Calculated properties

DD-RSH-CAM with spin-orbit coupling run on orthorhombic Ga5P3Se3 (Pmm2) finished: calculated band gap = 1.81 eV
HSE06 run on monoclinic ThCu2K2S4 (C2/m) finished: calculated band gap = 2.09 eV; vs expt.: optical gap = 2.17 eV (at an unstated temperature, by optical spectroscopy)
G0W0 with spin-orbit coupling run on ZnBeTe2 (P-4m2) finished: calculated band gap = 2.74 eV
r2SCAN run on rhombohedral Sc4GeS3 (R-3m) finished: calculated band gap = 0.00 eV
DD-r²SCANH with spin-orbit coupling run on MgZnSi2P4 (I-4) finished: calculated band gap = 2.14 eV
DD-r²SCANH with spin-orbit coupling run on orthorhombic TlCaAsO4·6H2O (Pmn21) finished: calculated band gap = 7.66 eV
r²SCAN+rVV10 run on Ge4SeS3 (P-1) finished: calculated band gap = 1.24 eV
r2SCAN run on tetragonal SnHgCuAgS4 (I-4) finished: calculated band gap = 0.00 eV
HSE06 run on monoclinic AlK3Te3 (P21/c) finished: calculated band gap = 3.03 eV
HSE06 run on rhombohedral InCrB2O6 (R-3) finished: calculated band gap = 5.03 eV
r2SCAN run on orthorhombic Tl2S3 (Cmc21) finished: calculated band gap = 0.97 eV
r2SCAN run on monoclinic Ni5Mn (C2/m) finished: calculated band gap = 0.00 eV
r²SCAN+U run on NdCr3(BO3)4 (R32) (remark: 4f levels left out) finished: calculated band gap = 3.15 eV
r²SCAN+rVV10 run on A15 Zr3Au (Pm-3n) finished: calculated band gap = 0.00 eV; vs expt.: band gap = 0 eV (a metal, no gap)
r²SCAN+rVV10 run on orthorhombic Ag11La3 (Immm) finished: calculated band gap = 0.00 eV
HSE06 run on orthorhombic GeSCl2 (Pnna) finished: calculated band gap = 4.42 eV
r2SCAN run on trigonal SnBiSbO6 (P312) finished: calculated band gap = 2.78 eV; vs expt.: SnBiSbO6 (cubic pyrochlore, Fd-3m): band gap = 2.83 eV (powder, UV-vis diffuse reflectance)
an optimally tuned hybrid with spin-orbit coupling run on hexagonal CuMg2Ba2P3 (P63/mmc) finished: calculated band gap = 1.11 eV
r2SCAN run on orthorhombic GaAg2Sr (Pnma) finished: calculated band gap = 0.00 eV
HSE06 run on monoclinic Al3YO6 (C2/c) finished: calculated band gap = 6.25 eV
HSE06 run on CaGeN2 (I-42d) finished: calculated band gap = 4.09 eV
HSE06 run on trigonal SnTi2O6 (P-31m) finished: calculated band gap = 3.53 eV
r2SCAN run on ZnV2C MAX phase finished: calculated band gap = 0.00 eV
HSE06 run on AsN9 (P21/c) finished: calculated band gap = 4.83 eV
HSE06 run on rhombohedral InNaSe2 (R-3m) finished: calculated band gap = 1.84 eV
r²SCANh run on RbNbS5 (P21/c) finished: calculated band gap = 2.22 eV
r2SCAN run on Ca4GdBi3 (P-31m) finished: calculated band gap = 0.00 eV
HSE06 run on hexagonal SrAs (P-62m) finished: calculated band gap = 0.66 eV
r2SCAN run on melilite-type MgBa2Ge2O7 finished: calculated band gap = 4.41 eV
HSE06 run on Ag2ZnGeSe2S2 (Pmn21) finished: calculated band gap = 1.54 eV
HSE06 run on monoclinic Sr3Li4Ge2N6 (C2/m) finished: calculated band gap = 3.39 eV
r²SCAN+rVV10 run on tetragonal S4N2 (P42nm) finished: calculated band gap = 1.47 eV